Simulation summary

In experiments on unstrained Bi2O2Se (I4/mmm), the hole mass is 0.3 m_e (single crystal, transverse, ARPES). When Bi2O2Se (I4/mmm) (+0.75% uniaxial strain along [100]) is calculated with DFT-LDA (remark: doubtful: the gap is so narrow that the bands may be inverted), the hole mass (harmonic mean over directions) is 0.429 m_e.